When hexagonal close-packed Ti is calculated with DFT-LDA, the volume is 16 Å³/atom. As measured, it has a volume of 17.66 Å³/atom (diffraction).

When Y2IrSi in Amm2 (-2% uniaxial strain along [001]) is calculated with r2SCAN+SOC, the volume is 22 Å³/atom.

We ran r2SCAN meta-GGA on θ-Al2O3 in C2/m (remark: without LO-TO splitting) and found that its highest phonon wavenumber at q = 0 (without LO–TO splitting) is 843 cm^-1. Experiment gives Al2O3 (corundum, R-3c) a highest zone-centre phonon of 751 cm⁻¹ (ceramic, Raman backscattering).

We ran r2SCAN+D3(BJ)-ATM on La4N2O3 in C2/m and found that its electron effective mass m* is 1.02 m_e.

We ran PET-OMat-S (machine-learned potential) on Mg2PdNi in P4/mmm and found that its softest optical mode frequency at q = 0 (negative if unstable) is 101.6 cm^-1.

When Al4BP5 in R3m is calculated with DFT-LDA, the volume is 18 Å³/atom.

We ran optB88-vdW on VMnAs in P4/nmm and found that its net magnetic moment μ is 0.0 μB per atom.

When Nb2Ru5Ir in Amm2 is calculated with optB86b-vdW, the mean density of states in a window of roughly ±0.2 eV centred on E_F is 1.292 states/eV per atom.

When Rb2ZrCl6 in R-3 is calculated with DFT-LDA, the volume is 26 Å³/atom. As measured, Rb2ZrCl6 (Fm-3m) has a volume of 29.29 Å³/atom (diffraction).

We ran MACE-MPA-0 (machine-learned potential) on Ca2Co3Cu in R-3m and found that its softest optical mode frequency at q = 0 (negative if unstable) is 74.51 cm^-1.

We ran DFT (PBEsol) on Ga2Al5As2Sb5 in R3m (uniaxial strain ε = +2.4% along [0001]) and found that its strain energy is 4.810 meV/atom and its uniaxial stress (+ tensile, − compressive) is 2.370 GPa.

We ran DFT-LDA on HfZrRu2Sn2 in P-4m2 (remark: doubtful: it includes the strain energy of another functional's geometry) and found that its enthalpy of formation is -0.3 eV/atom.

When ZrS2Br2 in C2/m is calculated with HSE06+D3, the calculated bandgap is 2.4 eV.

We ran DFT (PBEsol) on Sc2SnSb in R-3m and found that its volume is 24 Å³/atom.

We ran DFT (PBEsol) on Ag2AsS3 in Imm2 and found that its calculated bandgap is 0.0 eV.

When Mg4Bi2AsPO12 in Amm2 (at a pressure of 6 GPa) is calculated with HSE06 hybrid DFT, the calculated minimum direct band gap is 5.044 eV.

We ran DFT-LDA on GeTe in Cmc21 (using the SiTe cell parameters) and found that its mean density of states in a window of roughly ±0.2 eV centred on E_F is 0.222 states/eV per atom and its Fermi-surface average of v_F is 3.292 10⁵ m/s.

We ran r2SCAN meta-GGA on RbNa2P in Fm-3m and found that its volume is 25 Å³/atom.

We ran GW (G0W0@HSE06) on CaTe in P63/mmc (at 1.5 GPa, starting from the wurtzite structure) and found that its calculated minimum direct band gap is 3.958 eV.

We ran DFT-LDA on Ta2MoGa in P4/mmm and found that its enthalpy of formation is -0.2 eV/atom.

When ZrTa3Si4Te4 in I4mm is calculated with HSE06+D3(BJ), the volume is 20 Å³/atom.

We ran DFT-LDA on KGaSiS4 in I-4 (remark: without LO-TO splitting) and found that its highest phonon wavenumber at q = 0 (without LO–TO splitting) is 516 cm^-1.

When NaRbK2OI2 in I4mm is calculated with DFT (PBEsol), the electron effective mass m* is 0.33 m_e.

When Sr4Au4InAg3 in P1 is calculated with DFT (PBEsol), the longitudinal sound speed in the polycrystalline material is 3.078 km/s, the S-wave velocity of the polycrystalline material is 1.467 km/s and the Debye temperature from elastic constants is 169.1 K.

When Ta3NbV2C6 in P3m1 is calculated with HISS, the calculated bandgap is 0.0 eV.

We ran r2SCAN-L on Ir2ZnGa in P4/mmm and found that its enthalpy of formation is -0.4 eV/atom.

We ran DFT-LDA on wurtzite ZnS in P63mc ([1-100], [0001] shear strain component = +6.75%) (remark: without LO-TO splitting) and found that its highest phonon wavenumber at q = 0 (without LO–TO splitting) is 347 cm^-1. When unstrained ZnS (F-43m) is measured, the highest zone-centre phonon is 277 cm⁻¹ (Raman scattering at room temperature).

When Al3P2Bi in P-4m2 is calculated with r2SCAN+D4, the electron effective mass m* is 0.41 m_e.

When LaTiBiO6 in P312 is calculated with SevenNet-l3i5 (machine-learned potential) (remark: without LO-TO splitting), the highest phonon wavenumber at q = 0 (without LO–TO splitting) is 611 cm^-1.

When HfTaIn4 in P4/mmm (+2% biaxial strain in the (001) plane) is calculated with BLYP, the mean density of states in a window of roughly ±0.2 eV centred on E_F is 0.615 states/eV per atom, the strain energy is 7.916 meV/atom and the average in-plane stress (tensile positive) is 2.403 GPa.

We ran DFT-LDA on MgCu2B2 in I4/mmm and found that its mean density of states in a window of roughly ±0.2 eV centred on E_F is 0.352 states/eV per atom.

When GaNbO4 in C2/m is calculated with DFT (PBEsol), the ε_s is 16.